| Formula | Space group | Theory | Result | measured |
|---|---|---|---|---|
| ZrCl4 | P2/c | BEEF-vdW | lattice parameter a 6.576 Å; lattice parameter b 7.742 Å; cell length c 6.375 Å; β 108.57 ° | a = 6.361, b = 7.407, c = 6.256 Å (X-ray diffraction, on the paper's own axes) |
| ferroelectric LiNbO3 | R3c | r²SCAN | formation enthalpy -2.8 eV atom⁻¹ | formation enthalpy = -1365.2 kJ/mol (hexagonal, 298 K) |
| sphalerite (zinc sulfide) | - | BLYP | lattice parameter a 5.542 Å | a = 5.41 Å (quoted from Landolt-Börnstein) |
| MgS (magnesium sulfide) | F-43m | r²SCAN | atomic volume 23 Å³ per atom | MgS (Fm-3m): volume = 17.61 Å³/atom (diffraction) |
| Li2SiO3 | Cmc21 | r²SCANh | atomic volume 10 Å³ per atom | volume = 9.83 Å³/atom (298 K, diffraction) |
| orthorhombic calcium metagermanate perovskite | - | r²SCAN0 | modulus of elasticity in shear (isotropic) 127 GPa; isotropic modulus of elasticity E 321 GPa; Poisson's ratio of a randomly oriented polycrystal 0.259; C11 383 GPa; C12 144 GPa; C13 122 GPa | shear modulus = 109 GPa (perovskite, isotropic aggregate value) |
| Sr3Cr2O8 | R-3m | r²SCAN+D3 | atomic volume 14 Å³ per atom | volume = 13.89 Å³/atom (diffraction) |
| 1T-tin disulfide | - | revPBE+D3 | frequency of the highest optical mode at Γ with LO–TO splitting 352 cm^-1 | - |
| Heusler Co2MnGe | - | OFR2 | Co spin moment 1.06 Bohr magnetons; Mn spin moment 2.97 Bohr magnetons | ordered moment = 0.93 μB (for Co, XMCD), ordered moment = 3.25 μB (for Mn, XMCD) |
| Cr2(SO4)3 (chromium(III) sulfate) | R-3 | r²SCAN | formation enthalpy -1.7 eV atom⁻¹ | formation enthalpy = -695.7 kcal/mol, or -1.775 eV/atom (298 K) |
| Na3Li(SO4)2·6H2O | R3c | r²SCAN+rVV10 | compression modulus 37 GPa | - |
| AuSe (gold monoselenide) | C2/m | OFR2 | calculated E_g 0.0 eV | band gap = 0.6 eV (α, bulk) |